Na2SrTeI2 (space group Pmmn) was studied in HSE, where its computed direct gap E_g^dir equals 3.42 eV.

SrSi2S5 (space group I-42d) was studied in HSE, where its computed direct gap E_g^dir equals 3.81 eV and its computed band gap with SOC equals 3.78 eV.

Y3Al3Ti2O12 (space group Ia-3d) was studied in HSE, where its computed direct gap E_g^dir equals 2.63 eV and its computed band gap with SOC equals 2.63 eV.

Within r²SCAN, Nd4TeSe5 (space group I-4) (remark: 4f levels left out) is found to have a computed direct gap E_g^dir of 1.66 eV.

germanium disulfide (GeS2) (space group I-42d) was studied in HSE, where its computed direct gap E_g^dir equals 3.88 eV, its computed band gap with SOC equals 3.78 eV, its crystal density equals 3.07 g/cm^3 and its energy above the convex hull of competing phases equals 29 meV atom⁻¹. Measurements on GeS2 (orthorhombic, Fdd2) find a density of 2.94 g/cm³ (287 K). Measurements on GeS2 (phase not stated) find a band gap of 3.4 eV.

Within HSE, tetragonal thallium monosulfide (space group I4/mcm) is found to have a computed direct gap E_g^dir of 1.48 eV and a computed band gap with SOC of 1.04 eV. Measurements on TlS (I4/mcm) find a band gap of 0.94 eV (thermal gap from electrical transport). Measurements on TlS (α-NaFeO2 type, R-3m) find an optical gap of 1.0 eV (normal conditions, approximate, optical absorption).

LiCu2SbS4 (space group I-42m) was studied in HSE06+D3, where its computed direct gap E_g^dir equals 1.54 eV, its computed band gap with SOC equals 1.53 eV, its crystal density equals 4.14 g/cm^3 and its energy above the convex hull of competing phases equals 2 meV atom⁻¹.

Within HSE, LiY2AgTe4 (space group P-4) is found to have a computed direct gap E_g^dir of 1.39 eV and a computed band gap with SOC of 1.30 eV.